Simulation summary

[strained cells' levels (r2SCAN, without spin-orbit coupling)] chalcopyrite silver indium sulfide: deformation potential E_def of the valence band = 2.8 eV
[r2SCAN+rVV10] Ba₃CeTe₇ (barium cerium telluride) [Imm2]: lattice thermal conductivity along the most conductive direction at room temperature (BTE, r2SCAN) = 0.74 W/(m K)
[hybrid DFT (HSE06)] In₃PTe₃ [Pmn2₁]: computed smallest direct band-gap energy E_g,dir = 0.58 eV
[r2SCAN+rVV10] C₄H₇AsO₂S₂ [Fdd2]: G-modulus = 9 GPa, Young's modulus E = 23 GPa
[Meep, on r2SCAN+rVV10 with the gap of HSE06] BaCdSe₂ (barium cadmium selenide) [Pnma], gap: HSE06, wavelength: 2000, pitch: 900, height: 1000: zone efficiency of a planar lens at 2000 nm = 58.4 %
[r2SCAN's bands with HSE06's correction to the gap (with spin-orbit coupling)] ZrTe₂O₈ [C2/c], temperature: 300, carriers: electrons, doping: 19: computed electronic band gap E_g with SOC included = 3.06 eV
[DFT (r2SCAN)] intermetallic Ti₅Tc₃ [P4/mmm]: formation energy per atom = -0.44 eV atom⁻¹
[DFT (r2SCAN)] Hf3Cu4Ga4 [Immm]: ρ = 10.49 g/cm^3, energy relative to competing phases = 4 meV/atom, E_coh = 4.61 eV atom⁻¹, electronic DOS g(E_F) = 0.29 per eV per atom
[DFT (r2SCAN)] Cu2NiSnO4 [P2/m]: formation energy per atom = -1.16 eV atom⁻¹
[DFT (r2SCAN)] La₂PtGe (lanthanum platinum germanide) [P2₁/m]: ρ = 8.46 g/cm^3, energy relative to competing phases = 36 meV/atom, E_coh = 5.45 eV atom⁻¹, electronic DOS g(E_F) = 0.31 per eV per atom
[hybrid DFT (HSE06)] enargite-type copper thiophosphate: computed energy gap = 2.27 eV
[hybrid DFT (HSE06)] BaGe₂P₂ [P4₂mc]: computed energy gap = 1.25 eV
[G₀W₀@r2SCAN, with spin-orbit coupling where it matters, at 300 K] luzonite-type In₃GaAs₄ [P4̄3m]: DOS mass of holes m_dh from G0W0 quasiparticle bands = 0.72 m0
[DFT (r2SCAN)] gallium arsenide [I4/mmm]: G-modulus = 21 GPa, Young's modulus E = 56 GPa [measured: GaAs (F-43m): shear modulus 48.7 GPa, Young's modulus 116 GPa]
[hybrid DFT (HSE06)] lithium beryllium silicate [Pc]: atomic volume = 8.8 Å^3/atom [measured: volume 8.88 Å³/atom (diffraction)]
[r2SCAN+rVV10] Ag₂TeS₃(112̄) surface [Cc]: specific surface energy = 0.44 J m⁻²
[HSE06+D3] Cs₂SnTe₄ (cesium tin telluride) [Pnma]: magnetic moment = 0.00 μB/atom
[the Boltzmann equation for a metal (r2SCAN, scaled by Ziman's formula, with PBEsol's spin-orbit correction)] TaWB₂ (tantalum tungsten boride) [Amm2]: r2SCAN Ziman electron-phonon resistivity at 77 K, SOC-corrected where applicable = 1.68 micro-ohm cm
[DFT (r2SCAN)] CuHg₂AlTe₄ (copper mercury aluminum telluride) [I4̄]: ρ = 6.68 g/cm^3, energy relative to competing phases = -2 meV/atom, E_coh = 2.50 eV atom⁻¹
[DFT (r2SCAN)] KCdSb (potassium cadmium antimonide) [P4/nmm]: formation energy per atom = -0.53 eV atom⁻¹
[DFT (r2SCAN)] double perovskite LiLa₂TaO₆: atomic volume = 12.9 Å^3/atom
[AMSET without the carriers' screening of phonons (r2SCAN's bands fitted to HSE06's, with spin-orbit coupling)] Ga4SnSb2Te [I-42m]: polar optical phonon scattering rate of electrons in the pure crystal at 600 K = 7.9 per ps
[strained cells' levels (r2SCAN, without spin-orbit coupling)] Rb₄CdCl₆ (rubidium cadmium chloride) [R3̄c]: deformation potential E_def of the valence band = 0.8 eV
[DFT (r2SCAN)] intermetallic Sc₂Ni₃Be(022̄1) surface [R3̄m], no spin: work function = 3.89 eV
[DFT-PBEsol] NP-LaPdSn: ρ = 8.53 g/cm^3, energy relative to competing phases = 28 meV/atom, electronic DOS g(E_F) = 0.89 per eV per atom
[Boltzmann equation in PET-MAD, on a structure that the potential relaxed and DFT didn't] MgGaAlTe₄ (magnesium gallium aluminum telluride) [I4̄], temperature: 300: mean lattice thermal conductivity κ_L at room temperature (BTE, machine learning potential) = 5.26 W/(m K), lattice thermal conductivity (LTC) along the highest-LTC direction, MLFF-based BTE, 300 K = 6.51 W/(m K), phonon thermal conductivity κ_ph in the direction where it is lowest, from the Boltzmann equation with an ML potential at room temperature = 4.64 W/(m K), MLIP-based Boltzmann-transport lattice thermal conductivity anisotropy (highest/lowest direction) at room temperature = 1.40, isotopically pure mean κ_L at room temperature (MLIP, BTE) = 5.40 W/(m K), average phonon linewidth-to-frequency ratio at room temperature from the Boltzmann transport equation with a machine-learned interatomic potential = 0.88 %
[DFT (r2SCAN)] MgSc2S3 [P-3m1]: transparency bandwidth above the lowest plasmon energy = 0.00 eV, photon-energy span of the hyperbolic band = 0.96 eV, chroma C* = 32, perceptual lightness L* = 72.6, color coordinate a* = -6, b* = 32
[DFT (r2SCAN)] Ti₂Ge (titanium germanide) [I4/mcm]: bulk elastic modulus = 139 GPa
[Boltzmann equation in the hybrid HSE06, with Al's mass set to 114.8] ZnAlSbTe [R3m], temperature: 300, grain: 20, mass of: Al, mass: 114.8: coherence fraction κ_C/κ_L at room temperature (HSE06 phonon BTE, one element's mass changed) = 0.35 %, Γ_4ph/Γ_total of heat-carrying modes (300 K, BTE, HSE06, modified mass for one element) = 13.3 %, MFP above which phonons carry half of the heat at room temperature (HSE06 Boltzmann transport, mass of one element altered) = 125.1 nm, a-axis lattice thermal conductivity at room temperature (BTE, HSE06, atomic mass of one element modified) = 15.18 W/(m K), BTE-calculated LTC along the b axis at room temperature using the HSE06 hybrid functional with one element assigned a different mass = 15.18 W/(m K), lattice thermal conductivity along the c axis at room temperature (BTE, HSE06) with the atomic mass of one element altered = 14.84 W/(m K)
[r2SCAN+rVV10] Li₂MgHfS₄ (lithium magnesium hafnium sulfide) [I4̄m2]: atomic volume = 17.3 Å^3/atom
[DFT (r2SCAN)] Sc₆SbO₁₂ [R3̄]: ρ = 4.48 g/cm^3, energy relative to competing phases = 52 meV/atom, E_coh = 6.50 eV atom⁻¹, electronic DOS g(E_F) = 0.41 per eV per atom
[DFT (r2SCAN)] zincblende beryllium sulfide [F4̄3m]: lattice thermal conductivity along the most conductive direction at room temperature (BTE, r2SCAN) = 150.06 W/(m K)